Q: What does LDA give for a sheet of ZrSnTe4 (+3.2% biaxial strain in its plane) (remark: doubtful)?
A: The density of states N(E) averaged over approximately E<sub>F</sub> ± 0.2 eV is 0.373 states/eV per atom.

Q: What does LDA give for tetragonal Zn<sub>3</sub>CoMnBe<sub>3</sub> in P-4m2, #115 (+1.5% shear strain between [110] and [001])?
A: The density of states N(E) averaged over approximately E<sub>F</sub> ± 0.2 eV is 0.498 states/eV per atom, the spin polarisation in the vicinity of the Fermi level is 12.45 %, the maximum site-projected spin moment is 1.605 μ_B, the E(ε) − E(0) is 0.764 meV per atom and the shear stress τ is 1.615 GPa.

Q: What does PBEsol give for trigonal GaIn<sub>2</sub>Te<sub>2</sub>Se in P3m1, #156 (-1.5% biaxial strain in the (0001) plane)?
A: The density of states N(E) averaged over approximately E<sub>F</sub> ± 0.2 eV is 0.395 states/eV per atom and the mean biaxial stress (tension positive) is -0.926 GPa.

Q: What does LDA+U give for tetragonal CuPbCeO<sub>4</sub> in I4mm, #107?
A: The density of states N(E) averaged over approximately E<sub>F</sub> ± 0.2 eV is 0.117 states/eV per atom.

Q: What does TPSS give for ThBiTe in P4/nmm?
A: The density of states N(E) averaged over approximately E<sub>F</sub> ± 0.2 eV is 0.473 states/eV per atom.

Task: estimate the PBE result for trigonal PdTeSe in P3m1, #156 (+3% biaxial strain in the (0001) plane, other dimensions held).
Answer: density of states N(E) averaged over approximately E<sub>F</sub> ± 0.2 eV 0.445 states/eV per atom

Q: What does PBEsol give for rocksalt TiN (-0.75% biaxial strain in the (001) plane)?
A: The density of states N(E) averaged over approximately E<sub>F</sub> ± 0.2 eV is 0.399 states/eV per atom, the average Fermi velocity is 7.350 10⁵ m/s, the E(ε) − E(0) is 2.273 meV per atom and the mean biaxial stress (tension positive) is -5.435 GPa.

Task: estimate the PBEsol result for VCoNiSi6 in I4mm (+3% biaxial strain in the (001) plane).
Answer: density of states N(E) averaged over approximately E<sub>F</sub> ± 0.2 eV 0.380 states/eV per atom

Task: estimate the WC result for cubic InLaSr<sub>2</sub> in Fm-3m, #225.
Answer: density of states N(E) averaged over approximately E<sub>F</sub> ± 0.2 eV 1.539 states/eV per atom and average Fermi velocity 2.259 10⁵ m/s

Task: estimate the LDA result for monoclinic CrWB<sub>8</sub> in C2/m, #12 (-1.5% biaxial strain in the (100) plane).
Answer: density of states N(E) averaged over approximately E<sub>F</sub> ± 0.2 eV 0.108 states/eV per atom

Q: What does PBEsol give for rhombohedral MoNb<sub>2</sub>Ta<sub>2</sub>C<sub>5</sub> in R-3m, #166?
A: The density of states N(E) averaged over approximately E<sub>F</sub> ± 0.2 eV is 0.392 states/eV per atom.

Q: What does PBE give for monoclinic PdNiSi<sub>2</sub> in P2<sub>1</sub>/m, #11?
A: The density of states N(E) averaged over approximately E<sub>F</sub> ± 0.2 eV is 0.305 states/eV per atom.

Task: estimate the RPBE result for monoclinic NiPtSi in Pm, #6.
Answer: density of states N(E) averaged over approximately E<sub>F</sub> ± 0.2 eV 0.255 states/eV per atom

Q: What does PBEsol give for TiMoIr3Co3 in P-4m2 (+2% biaxial strain in the (001) plane)?
A: The density of states N(E) averaged over approximately E<sub>F</sub> ± 0.2 eV is 0.743 states/eV per atom, the E(ε) − E(0) is 14.68 meV per atom and the mean biaxial stress (tension positive) is 8.995 GPa.

Task: estimate the WC result for hexagonal TaN in P6<sub>3</sub>/mmc, #194 (on the lattice of MoN).
Answer: density of states N(E) averaged over approximately E<sub>F</sub> ± 0.2 eV 0.266 states/eV per atom and average Fermi velocity 4.955 10⁵ m/s

Q: What does SCAN give for tetragonal FeCaO<sub>2</sub> in P4/mmm, #123?
A: The density of states N(E) averaged over approximately E<sub>F</sub> ± 0.2 eV is 0.279 states/eV per atom, the average Fermi velocity is 3.803 10⁵ m/s, the spin polarisation in the vicinity of the Fermi level is -64.33 % and the maximum site-projected spin moment is 3.390 μ_B.

Task: estimate the PBEsol result for cubic ZrC in Fm-3m, #225 (on the lattice of ZrN).
Answer: density of states N(E) averaged over approximately E<sub>F</sub> ± 0.2 eV 0.143 states/eV per atom, modulus of rigidity (Hill average) 204.0 GPa, Hill-averaged Young's modulus 504.9 GPa, elastic modulus C<sub>11</sub> 685.5 GPa, elastic modulus C<sub>12</sub> 137.9 GPa and elastic modulus C<sub>44</sub> 167.3 GPa
In experiments on unstrained ZrC (Fm-3m), the shear modulus is 173 GPa (298 K), the Young's modulus is 400 GPa (298 K) and the C11 is 470 GPa (roughly, at room temperature, from phonon dispersion curves). In experiments on unstrained ZrC (cubic, Fm-3m), the C12 is 98.7 GPa (single crystal, 298 K). In experiments on unstrained ZrC (rock salt, Fm-3m), the C44 is 159 GPa (single crystal).

Task: estimate the PBE result for rhombohedral SnSiGe<sub>2</sub> in R3m, #160 (+1% biaxial strain in the (0001) plane).
Answer: density of states N(E) averaged over approximately E<sub>F</sub> ± 0.2 eV 0.055 states/eV per atom, E(ε) − E(0) 1.900 meV per atom and mean biaxial stress (tension positive) 1.266 GPa

Q: What does PBE give for tetragonal HgNiGe<sub>4</sub> in P4/mmm, #123 (at 6 GPa)?
A: The density of states N(E) averaged over approximately E<sub>F</sub> ± 0.2 eV is 0.509 states/eV per atom.

Q: What does AM05 give for orthorhombic Ru<sub>2</sub>WTa in Pmmm, #47 (at 20 GPa)?
A: The density of states N(E) averaged over approximately E<sub>F</sub> ± 0.2 eV is 0.965 states/eV per atom and the average Fermi velocity is 4.612 10⁵ m/s.

Q: What does r²SCAN+rVV10 give for trigonal AlB<sub>3</sub>N<sub>2</sub>As<sub>2</sub> in P3m1, #156 (on the lattice of AlB3N2P2)?
A: The density of states N(E) averaged over approximately E<sub>F</sub> ± 0.2 eV is 0.188 states/eV per atom.

Task: estimate the PBE result for hexagonal Nb<sub>2</sub>TaN<sub>3</sub> in P-6m2, #187.
Answer: density of states N(E) averaged over approximately E<sub>F</sub> ± 0.2 eV 0.090 states/eV per atom

Q: What does vdW-DF-C09 give for tetragonal Al<sub>4</sub>Ni<sub>3</sub>Pd in P4/mmm, #123?
A: The density of states N(E) averaged over approximately E<sub>F</sub> ± 0.2 eV is 0.381 states/eV per atom.

Task: estimate the rev-vdW-DF2 result for trigonal Ge<sub>2</sub>BiGaTe<sub>5</sub> in P3m1, #156 (+3% uniaxial strain along [1-100]) (remark: doubtful: the cells may differ in a second way, such as a distortion that only some of them made, so their differences needn't come from the stated change).
Answer: density of states N(E) averaged over approximately E<sub>F</sub> ± 0.2 eV 0.361 states/eV per atom and E(ε) − E(0) 1.117 meV per atom

Task: estimate the WC result for orthorhombic TiHfN in Cmmm, #65 (-3% biaxial strain in the (010) plane).
Answer: density of states N(E) averaged over approximately E<sub>F</sub> ± 0.2 eV 0.486 states/eV per atom

Task: estimate the r2SCAN result for hexagonal PdIrMn<sub>6</sub> in P-6m2, #187 (+1.6% uniaxial strain along [0001]).
Answer: density of states N(E) averaged over approximately E<sub>F</sub> ± 0.2 eV 0.785 states/eV per atom

Q: What does PBE give for a 2D form of NbS<sub>2</sub> (+1.5% biaxial strain in its plane)?
A: The density of states N(E) averaged over approximately E<sub>F</sub> ± 0.2 eV is 0.621 states/eV per atom.

Q: What does LDA give for trigonal Sn<sub>2</sub>VSe<sub>6</sub> in P-3m1, #164?
A: The density of states N(E) averaged over approximately E<sub>F</sub> ± 0.2 eV is 0.411 states/eV per atom, the spin polarisation in the vicinity of the Fermi level is 65.84 % and the maximum site-projected spin moment is 1.266 μ_B.

Q: What does TPSS give for trigonal VTaN<sub>2</sub> in P3m1, #156?
A: The density of states N(E) averaged over approximately E<sub>F</sub> ± 0.2 eV is 0.402 states/eV per atom and the average Fermi velocity is 2.605 10⁵ m/s.

Task: estimate the PBE result for Zn6SiGeO2 in Imm2.
Answer: density of states N(E) averaged over approximately E<sub>F</sub> ± 0.2 eV 0.215 states/eV per atom

Task: estimate the PW91 result for bcc Mo (remark: doubtful).
Answer: density of states N(E) averaged over approximately E<sub>F</sub> ± 0.2 eV 0.645 states/eV per atom

Task: estimate the r2SCAN result for CsCl-type CdSr.
Answer: density of states N(E) averaged over approximately E<sub>F</sub> ± 0.2 eV 0.688 states/eV per atom and average Fermi velocity 6.306 10⁵ m/s